Calculated properties

InGaO3 (P63/mmc), temperature: 300 by Boltzmann equation in PET-MAD, on a structure that the potential relaxed and DFT didn't => directionally averaged lattice contribution to the thermal conductivity at 300 K (MLFF + BTE) 22.57 W/m·K, κ_L along the highest-κ_L direction (BTE, MLIP, 300 K) 24.62 W/m·K, phonon thermal conductivity κ_ph in the direction where it is lowest, from the Boltzmann equation with an ML potential at 300 K 18.47 W/m·K, lattice thermal conductivity anisotropy ratio κ_max/κ_min at 300 K (BTE, machine-learned potential) 1.33, directionally averaged lattice thermal conductivity κ_L of the isotopically pure crystal at 300 K from the phonon BTE with an ML potential 22.70 W/m·K, average phonon linewidth-to-frequency ratio at 300 K from the Boltzmann transport equation with a machine-learned interatomic potential 1.52 %
BaCdTi₂O₆ (barium cadmium titanium oxide) (#225), (100) facet by r2SCAN meta-GGA (remark: perhaps lowered by a distortion) => surface energy γ 0.9 J/m2
H₅Nb₆O₇Ta₃ (#123) by r2SCAN meta-GGA => mean atomic volume 11 Å³ per atom
δ-tungstic oxide by r2SCAN+U => mean atomic volume 13 Å³ per atom [lab value: volume 13.19 Å³/atom (diffraction)]